[DFT-LDA] Pb3ZrTi2O9 in P4mm, no. 99 (remark: doubtful: it includes the strain energy of another functional's geometry): formation energy per atom = -2.63 eV per atom
[GFN1-xTB (tight binding)] InP (indium monophosphide) (remark: without LO-TO splitting): highest-frequency Γ mode without LO–TO splitting = 333 cm⁻¹; vs expt.: highest zone-centre phonon 306.9 cm⁻¹ (zinc blende (B3), confocal micro-Raman)
[GGA-PBE] FeNiO2 in P4/mmm, no. 123, -2.25% biaxial strain in the (001) plane, other dimensions held: average nearest-neighbor distance ⟨dNN⟩ = 2.107 Å, shortest center-to-vertex distance in the Fe coordination polyhedron = 2.107 Å, longest Fe–X distance (X = first-shell neighbor) = 2.108 Å
[optB88-vdW] Re2WTiTe8 in Pm, no. 6: electronic DOS in a window of about ±0.4 eV centered on the Fermi energy = 0.520 states/eV per atom
[GLLB-SC] ordered Sn0.5Si0.5O2 in P21, no. 4, at 2.5 GPa: theoretical minimum direct band gap = 5.029 eV
[GW (G₀W₀@PBE)] tetragonal perovskite barium metatitanate, +3% biaxial strain in the (110) plane: theoretical minimum direct band gap = 3.701 eV; vs expt.: unstrained BaTiO3 (tetragonal, P4mm): smallest direct gap 3.05 eV (single crystal, 298 K, from k^2 extrapolation, optical absorption edge)
[PBE+D3(BJ)] ZnSnN2 in P-6m2: formation energy per atom = 0.72 eV per atom
[GGA-PBE] InPN2 in P3m1, no. 156: electronic DOS in a window of about ±0.2 eV centered on the Fermi energy = 0.231 states/eV per atom, mean magnitude of the group velocity on the Fermi surface = 4.894 10⁵ m/s
[PBE+U] IrFe7O12 in C2/m, no. 12: largest atomic spin magnetic moment = 4.320 Bohr magnetons
[r²SCAN] Hf3NbC4 in Pm-3m, no. 221, at 4 GPa (remark: doubtful): DOS at the Fermi level = 0.175 states/eV per atom
[revTPSS] Ge3Si11 in R3m, no. 160, -0.5% uniaxial strain along [0001]: E(ε) − E(0) = 0.288 meV/atom, applied uniaxial stress (σ > 0 for tension) = -0.858 GPa
[GGA-PBEsol] GaSbTe3, freestanding sheet: average nearest-neighbor distance ⟨dNN⟩ = 2.874 Å, out-of-plane distance between the outermost atoms = 6.986 Å, a = 4.094 Å, ⟨d⟩ from the Ga site to its 6 NNs = 2.866 Å
[HSE06@PBE] LiTl2Bi3Se6 in C2/m, no. 12, +1.5% biaxial strain in the (010) plane, other dimensions held: theoretical E_gap = 0.85 eV
[r²SCAN+D3(BJ)] SnReS2Se2 in P3m1, -1% biaxial strain in the (0001) plane: strain perpendicular to the (0001) plane = 0.447 %
[GGA-PBEsol] LaI2 (lanthanum diiodide), freestanding sheet: electron work function = 3.88 eV
[MACE-MPA-0 (machine-learned potential)] Na2Ga in I4/mcm, no. 140, on the lattice of Na2Au: lowest Γ-point phonon frequency excluding acoustic modes (imaginary reported as negative) = 44.53 cm⁻¹
[GGA-PBE] Sc2InGaO6 in R3, no. 146, +1% biaxial strain in the (0001) plane: a = 5.386 Å, unit-cell parameter c = 14.20 Å, crystal density = 5.175 g cm⁻³, average nearest-neighbor distance ⟨dNN⟩ = 2.049 Å, shortest center-to-vertex distance in the Sc coordination polyhedron = 2.072 Å, longest Sc–X distance (X = first-shell neighbor) = 2.213 Å
[r²SCAN] ZrSe2 (zirconium(IV) selenide), freestanding sheet: CBM depth below vacuum = 5.15 eV
[GGA-PBEsol] ordered Hf0.25Zr0.75O2 in C222, no. 21: lowest Γ-point phonon frequency excluding acoustic modes (imaginary reported as negative) = 116.1 cm⁻¹, average electronic part of the relative permittivity = 4.391, n_avg (long-wavelength limit, mean over directions) = 2.096
[rSCAN] TiNb2MoN4 in P3m1, no. 156: electronic DOS in a window of about ±0.2 eV centered on the Fermi energy = 0.363 states/eV per atom
[PBE+U] CsMnNiF5 in C2/c, no. 15: a = 8.811 Å, b = 10.56 Å, unit-cell parameter c = 6.774 Å, β (conventional cell) = 124.6 °
[GGA-PBEsol] Ru2B3 in P63/mmc, +0.5% biaxial strain in the (0001) plane: lowest Γ-point phonon frequency excluding acoustic modes (imaginary reported as negative) = 123.0 cm⁻¹
[DFT-LDA] Ge3C in R3m: lowest Γ-point phonon frequency excluding acoustic modes (imaginary reported as negative) = 77.51 cm⁻¹
[GGA-PBE] type-VIII clathrate elemental silicon, +2.4% uniaxial strain along [001]: E(ε) − E(0) = 4.968 meV/atom, applied uniaxial stress (σ > 0 for tension) = 3.029 GPa